Calculated properties

At the AM05 level, TiAg (Pmma) shows a calculated band gap of 0.00 eV.
According to PBEsol, CoIrNiPtCu6 (Pm) (1 + 1 superlattice) has a net moment of 0.15 μB per atom.
In experiments on CdSe (P63mc), the C44 is 13.15 GPa (single crystal, 300 K), the Poisson's ratio is 0.37, the longitudinal speed of sound is 3.63 km/s, the transverse speed of sound is 1540 m/s, or 1.54 km/s (hexagonal, class 6mm, piezoelectrically stiffened shear mode v4D) and the Debye temperature is 181 K. According to PBEsol, wurtzite cadmium(II) selenide has an elastic constant C44 of 12.68 GPa, a Poisson's ratio (Hill average) of 0.370, a longitudinal speed of sound in a polycrystal of 3.576 km/s, a transverse speed of sound in a polycrystal of 1.623 km/s and an elastic Debye temperature of 178.8 K.
At the PBEsol level, Ag2Pt (P-3m1) shows a volume of 15.8 Å³ per atom.
At the AFQMC level, CsKCAs2 (Cm) (1 + 1 superlattice) shows a cohesive energy of 3.061 eV/atom.
At the HSE06 level, K6OSe2 (P-3m1) (remark: doubtful: it includes the strain energy of another functional's geometry) shows an energy of formation of -1.11 eV per atom.
At the PET-OMat-S (machine-learned potential) level, C4Cu2KRb (P-4m2, no. 115) ((1+1) SL) shows a volume of 24.0 Å³ per atom.
According to MACE-MPA-0 (machine-learned potential), La2PSe2TeY2 (Pm, no. 6) ((1+1) SL) has a volume of 27.4 Å³ per atom.